Calculated properties

Task: estimate the PBE0 result for Ba2TiSnO6 [P4mm, No. 99].
Answer: calculated Eg (direct) 5.437 eV

Task: estimate the vdW-DF2 result for Ba2RuNbO6 [P4/mmm] (+1.5% biaxial strain in the (110) plane).
Answer: atomic volume 14.9 Å3/atom

Task: estimate the r2SCAN result for Lu2CH2 [I-4m2, No. 119].
Answer: ρ_calc 6.108 g/cc, avg. NN distance rNN 2.128 Å, cell parameter a 4.067 Å, unit-cell edge length c 11.97 Å and average Lu-site bond length (5 nearest neighbors) 2.202 Å

Q: What does PBE give for Hf3Ti4N7 [R-3m, No. 166] (-0.8% isotropic strain within the (0001) plane)?
A: The cell parameter a is 3.077 Å, the unit-cell edge length c is 53.33 Å, the ρ_calc is 9.396 g/cc, the avg. NN distance rNN is 2.177 Å, the minimum first-shell coordination distance d_min of Ti is 2.141 Å and the longest Ti bond length in the first coordination shell is 2.166 Å.

Task: estimate the HSE06@PBE result for Cs2Zn2Sb2SeS5 [Cm].
Answer: calculated VBM–CBM gap 1.50 eV

Q: What does PBEsol give for Pt2Ru2GeSi3 [Pm, No. 6]?
A: The ρ_calc is 10.86 g/cc, the avg. NN distance rNN is 2.423 Å, the cell parameter a is 5.603 Å, the b lattice parameter is 3.193 Å, the unit-cell edge length c is 6.405 Å and the β (conventional cell) is 90.20 deg.

Task: estimate the optB88-vdW result for Sr2HfZrO6 [Pmm2] (at 9 GPa) (remark: doubtful).
Answer: orientationally averaged effective hole mass (harmonic average) 1.214 m0

Task: estimate the PBEsol result for a sheet of CdGeCl6.
Answer: cell parameter a 6.346 Å, avg. NN distance rNN 2.350 Å and thickness excluding van der Waals radii 2.728 Å

Experiment gives unstrained SiO2 (amorphous) a band gap of 8.9 eV (approximate).
Q: What does HSEsol give for SiO2 [Ima2, No. 46] (+2% isotropic strain within the (001) plane)?
A: The calculated VBM–CBM gap is 7.34 eV.

Q: What does vdW-DF-C09 give for Zn5Ge3O8 [Cm, No. 8] (cell parameters taken from Sn5Ge3O8)?
A: The D(E) averaged from about 0.4 eV below to about 0.4 eV above EF is 0.167 states/eV per atom.

Q: What does LDA give for Hf2S2SeTe [P3m1]?
A: The E_f is -1.19 eV/atom.

Q: What does HSE06@PBE give for Cd2ZnSTe2 [Imm2, No. 44] (+1% isotropic strain within the (001) plane)?
A: The calculated VBM–CBM gap is 1.55 eV.

Q: What does MACE-MPA-0 (machine-learned potential) give for ZrCu2Ag [Fm-3m]?
A: The atomic volume is 16.1 Å3/atom.

Task: estimate the PET-OMAD-S (machine-learned potential) result for wurtzite SiGe [P6_3mc, No. 186].
Answer: elastic constant C44 40.47 GPa, Voigt-Reuss-Hill Poisson ratio ν_VRH 0.246, Vickers hardness (empirical model) 7.119 GPa, isotropic aggregate VP 5.952 km s⁻¹, transverse elastic wave velocity in the polycrystal 3.456 km s⁻¹ and Debye temperature from elastic constants 412.6 K

Q: What does PBEsol give for GeSi2N4 [Pm, No. 6] (+1.2% isotropic strain within the (001) plane)?
A: The orientationally averaged effective hole mass (harmonic average) is 1.105 m0, the strain energy is 3.896 meV per atom and the mean in-plane normal stress in the tension-positive convention is 4.784 GPa.

When AlTaO4 (C2/m) at ambient pressure is measured, the volume is 11.73 Å³/atom (diffraction).
Task: estimate the PBEsol result for AlTaO4 [P-4m2, No. 115] (at 4 gigapascals).
Answer: atomic volume 9.6 Å3/atom

Q: What does LDA give for GeSi3C3Sn [Pm, No. 6] (at 7.5 gigapascals)?
A: The longest C bond length in the first coordination shell is 1.915 Å and the change in cell volume is -4.487 %.

Q: What does LDA give for Zr3Sn3N8 [R3, No. 146] (remark: doubtful: it includes the strain energy of another functional's geometry)?
A: The E_f is -0.96 eV/atom.

Task: estimate the PBE result for MnCoPdPt [Pmm2, No. 25] (remark: not the ground state).
Answer: ρ_calc 12.21 g/cc, avg. NN distance rNN 2.668 Å, cell parameter a 2.769 Å, b lattice parameter 3.717 Å, unit-cell edge length c 5.488 Å and average Pt-site bond length (12 nearest neighbors) 2.706 Å

Task: estimate the PBEsol result for GaAl3N4 [C2/m, No. 12] (+2% equibiaxial strain in (001), other strain components zero).
Answer: orientationally averaged effective hole mass (harmonic average) 0.478 m0, strain energy 12.12 meV per atom and mean in-plane normal stress in the tension-positive convention 9.386 GPa

Q: What does PBEsol give for Cs2ClBr [P4/mmm, No. 123] (-1.5% isotropic strain within the (001) plane)?
A: The orientationally averaged effective hole mass (harmonic average) is 1.026 m0, the strain energy is 1.988 meV per atom and the mean in-plane normal stress in the tension-positive convention is -0.593 GPa.

Task: estimate the rigid-ion Morse (force field) result for BaSr2Sn3O9 [P4/mmm, No. 123] (-3% isotropic strain within the (001) plane).
Answer: atomic volume 13.1 Å3/atom

Task: estimate the MACE-MPA-0 (machine-learned potential) result for SnSi5C6 [R3].
Answer: atomic volume 11.4 Å3/atom

Task: estimate the PBE0 result for Hf2ZrSe6 [P-3m1] (+2.4% biaxial strain in the (0001) plane).
Answer: calculated Eg (direct) 2.250 eV